Calculations on SrRuO3 (Cmcm) with PBE (remark: doubtful: it includes the strain energy of another functional's geometry) yield a formation enthalpy of -1.72 eV/atom.
Calculations on SbAlPAs (Pmm2) with PET-OMat-S (machine-learned potential) yield a V/N of 22.7 A^3/atom.
In experiments on unstrained MnPS3 (layered MPS3 structure, C2/m), the band gap is 2.94 eV (5 K, optical). With rev-vdW-DF2, we obtain for manganese thiophosphate (C2/m) (biaxially strained by +1.5% in the (001) plane) a calculated band gap of 0.99 eV.
Calculations on YPtMg (P-62m) with WC yield a formation enthalpy of -0.94 eV/atom.
Calculations on InGaAlN3 (Cmc2_1) (biaxially strained by +1% in the (010) plane) with HSE06@PBE yield a calculated band gap of 2.53 eV.
Experiment gives LiF (Fm-3m) at ambient pressure a volume of 8.17 Å³/atom (diffraction). With r2SCAN, we obtain for B1 lithium fluoride (under 10 GPa) a V/N of 7.1 A^3/atom.
With r2SCAN, we obtain for Pt3PdGeSi3 (Pm) (biaxially strained by +1% in the (010) plane) an average DOS within approximately ±0.2 eV of the Fermi level of 0.242 states/eV per atom, an E_strained − E_unstrained of 2.156 meV atom⁻¹ and an average in-plane normal stress (+ tensile, − compressive) of 2.304 GPa.
Calculations on Sr3Al3Si2TaO14 (P321) with PBEsol yield a formation enthalpy of -3.11 eV/atom.
Calculations on NbRuO4 (Cmmm) with PBEsol yield an average DOS within approximately ±0.2 eV of the Fermi level of 0.690 states/eV per atom.
With MACE-MPA-0 (machine-learned potential), we obtain for InAlO3 (R32) (remark: without LO-TO splitting) a highest Γ-point phonon frequency of 654 1/cm.
With PBE+rVV10L, we obtain for niobium monophosphide (P-6m2) a density of states at the Fermi energy of 0.212 states/eV per atom and an average Fermi velocity of 3.587 10⁵ m/s.
Measurements on unstrained La3Tl (L1_2, AuCu3 type, Pm-3m) find a band gap of 0 eV (a metal, no gap). With rev-vdW-DF2, we obtain for La3Tl (Pm-3m) (+2.4% biaxial strain in the (001) plane, other dimensions held) a calculated band gap of 0.00 eV.